Simulation summary

As2Se3, sheet
functional: LDA
IP: 5.40 eV

AlB3As4 (P-43m), -3% isotropic strain within the (001) plane
functional: HSE
calculated E_gap: 1.19 eV

ordered In0.5Ga0.5S, two-dimensional structure, under an in-plane biaxial strain of -1%
functional: GGA-PBE
CBM effective mass: 0.22 m_e

InGaAlAs3 (P3m1), -4.5% isotropic strain within the (0001) plane
functional: B3LYP
calculated E_gap: 0.95 eV

HfTa4C2N3 (R3m), at 8 GPa
functional: LDA
N(E) within ~0.2 eV of EF: 0.288 states/eV per atom

ordered AlP0.5As0.25Sb0.25 (Cm)
functional: PBE0@PBE
calculated lowest direct band-gap energy E_dir: 2.187 eV

ordered Si0.5Sn0.5 (R3m), -0.5% isotropic strain within the (0001) plane
functional: PET-OMat-S (machine-learned potential)
strain energy Es: 0.434 meV/atom
avg. in-plane stress (+ = tension): -0.515 GPa

ordered W0.25Mo0.75S2 (P-6m2), -2% isotropic strain within the (0001) plane
functional: PBE+D3(BJ)
lattice parameter along the a axis: 3.086 Å
unit-cell parameter c: 24.33 Å
volumetric mass density: 6.023 g/cm3
mean NN distance: 2.388 Å
shortest S–neighbor distance in the first coordination shell: 2.386 Å
longest center-to-vertex distance in the S coordination polyhedron: 2.395 Å

antifluorite Mg2Pb, at p = 3 GPa
functional: r²SCAN
lattice parameter along the a axis: 6.682 Å
volumetric mass density: 5.695 g/cm3
mean NN distance: 2.893 Å
shortest Pb–neighbor distance in the first coordination shell: 2.893 Å
longest center-to-vertex distance in the Pb coordination polyhedron: 2.893 Å
volumetric strain: -5.975 %
experiment: Mg2Pb (antifluorite, Fm-3m) at ambient pressure: density = 5.1 g/cm³; Mg2Pb (fluorite type, Fm-3m) at ambient pressure: a = 6.84 Å

ordered PbS0.5Se0.5 (P4/mmm)
functional: HSE06@PBE
calculated E_gap: 0.47 eV
experiment: PbS0.5Se0.5 (alloy, Fm-3m): band gap = 0.33 eV (300 K)

TiO2 (P6222), -2% isotropic strain within the (10-10) plane
functional: GLLB-SC
remark: doubtful
mh* (harmonic average over directions): 2.359 m_e
experiment: unstrained TiO2 (anatase, I41/amd): hole mass = 0.8 m_e

Li2MnO2F (Cc)
functional: r²SCAN
calculated E_gap: 0.42 eV

KTlTeCl6 (P42/mmc), at p = 4.5 GPa
functional: LDA
volume per atom: 23.0 Å³ per atom

CsMn2P2 (I4/mmm)
functional: WC
remark: doubtful: the run may have ended in a false, metastable or unconverged electronic or spin state
N(E) within ~0.2 eV of EF: 0.684 states/eV per atom
electron spin polarization in an energy window around EF: -66.69 %
largest atomic spin magnetic moment: 1.751 Bohr magnetons
experiment: ordered moment = 2.94 μB (for Mn, at 3.5 K, by neutron diffraction, on a powder)

CdI2-type SnSe2, +1% isotropic strain within the (0001) plane
functional: MACE-MPA-0+D3(BJ) (machine-learned potential)
volume per atom: 26.1 Å³ per atom
experiment: unstrained SnSe2 (P-3m1): volume = 25.73 Å³/atom (diffraction)

V2Al5 (P4/mbm)
functional: PW91
N(E) within ~0.4 eV of EF: 0.592 states/eV per atom